We ran PBEsol on ordered HgS0.25Se0.5Te0.25 (Cmmm) and found that its theoretical energy gap is 0.00 eV.

We ran PBEsol on Cu2RuSc2 (I4/mmm) and found that its theoretical energy gap is 0.00 eV.

We ran PBE0 on AlGa2Sb3 (Pmm2) and found that its theoretical energy gap is 1.58 eV.

We ran PBEsol+D3(BJ) on LiCaAs (I4/mmm) and found that its theoretical energy gap is 0.00 eV.

When PbCl4 (I-42m) (at 3 GPa) is calculated with r2SCAN+D3(BJ), the theoretical energy gap is 1.62 eV.

When SnZn2Hf2 (Cmmm) is calculated with vdW-DF3-opt1, the theoretical energy gap is 0.00 eV.

We ran HSE06 on ordered Mg0.25Cd0.25Hg0.25Zn0.25O (Cm) and found that its theoretical energy gap is 1.00 eV.

We ran r2SCAN on TaVC2 (R-3m) (in the unit cell of HfTaC2) and found that its theoretical energy gap is 0.00 eV.

When HfSiO4 (I4_1/amd) (+2% (100) biaxial strain) is calculated with HSE06, the theoretical energy gap is 6.99 eV. In experiments on unstrained HfSiO4 (amorphous), the band gap is 6.0 eV.

When In3AlP4 (R3m) is calculated with LDA, the theoretical energy gap is 0.90 eV. In experiments on In3AlP4 (alloy, P63mc), the band gap is 2.05 eV (nanostructure, 300 K, cathodoluminescence).

When cubic inverse perovskite Sr3SiO is calculated with HSE06, the theoretical energy gap is 0.29 eV. In the lab, Sr3SiO (Pnma) shows a band gap of 0.84 eV (powder, diffuse reflectance).

We ran HSEsol on LuLi2O6I (R-3) (at 8 GPa) and found that its theoretical energy gap is 5.02 eV.

When Zn2Pt4ScYSr2 (C222) is calculated with PBEsol, the theoretical energy gap is 0.00 eV.

We ran LDA on ordered HgSe0.8Te0.2 (R3m) (uniaxial strain ε = -2.4% along [0001]) and found that its theoretical energy gap is 0.00 eV.

When VCs3O2S2 (Imm2) is calculated with HSE06, the theoretical energy gap is 3.38 eV.

We ran HISS on Mg4CsPAs2 (P4/mmm) (at 1.5 GPa) and found that its theoretical energy gap is 2.10 eV.